trigonal Li₂ZrN₂ (P3̄m1, trigonal) (biaxial ε∥ = -1.6%, (0001) plane) was studied in r2SCAN meta-GGA, where its reciprocal of the direction-averaged inverse hole effective mass equals 0.529 m_e, its E_strain equals 7.786 meV per atom and its mean in-plane normal stress in the tension-positive convention equals -7.335 GPa.
rutile SnO₂ (P4₂/mnm, tetragonal) (biaxial ε∥ = -0.5%, (001) plane) was studied in PBEsol+SOC, where its reciprocal of the direction-averaged inverse hole effective mass equals 1.372 m_e.
Within PBEsol+D3, Li3Sb (Fm-3m) (+5.4% shear strain between [001] and [110]) is found to have a reciprocal of the direction-averaged inverse hole effective mass of 0.268 m_e.
rock-salt RbF (Fm-3m) (at 1 GPa) was studied in GGA-PBE (remark: doubtful), where its reciprocal of the direction-averaged inverse hole effective mass equals 2.569 m_e.
wurtzite ZnO (P63mc) was studied in WC, where its reciprocal of the direction-averaged inverse hole effective mass equals 0.406 m_e. In the lab, ZnO (P63mc) shows a hole mass of 0.59 m_e (overall value).
tetragonal RbInTe₂ (I4/mcm, tetragonal) was studied in WC, where its reciprocal of the direction-averaged inverse hole effective mass equals 0.681 m_e.
Within GGA-PBEsol, zinc-blende ZnS (F4̄3m, cubic) (at 4.5 GPa) is found to have a reciprocal of the direction-averaged inverse hole effective mass of 0.361 m_e. Experiment gives ZnS (zincblende, F-43m) at ambient pressure a hole mass of 0.59 m_e (300 K).
monoclinic Cu₃Al₂InO₆ (C2/m, monoclinic) was studied in revPBE+D3 (remark: doubtful), where its reciprocal of the direction-averaged inverse hole effective mass equals 3.086 m_e.
tetragonal ordered Mg₀.₅Hg₀.₅S (P4̄m2, tetragonal) was studied in GGA-PBEsol, where its reciprocal of the direction-averaged inverse hole effective mass equals 0.336 m_e, its VRH shear modulus G equals 16.44 GPa, its Young's modulus (Voigt–Reuss–Hill average) equals 45.09 GPa, its C11 equals 89.51 GPa and its C12 equals 38.75 GPa.
trigonal ZrSiC₂ (P3m1, trigonal) (uniaxial [112̄0] strain of -1.2%) was studied in r2SCAN meta-GGA (remark: doubtful), where its reciprocal of the direction-averaged inverse hole effective mass equals 0.368 m_e.
Within MS2, tetragonal B₂NP (P4̄m2, tetragonal) is found to have a reciprocal of the direction-averaged inverse hole effective mass of 0.306 m_e.
delafossite CuAlO₂ (R3̄m, rhombohedral) was studied in vdW-DF-cx (remark: doubtful), where its reciprocal of the direction-averaged inverse hole effective mass equals 1.452 m_e. Experimentally, it has a hole mass of 0.9 m_e (delafossite 3R, single crystal, in the basal plane, 300 K, ARPES).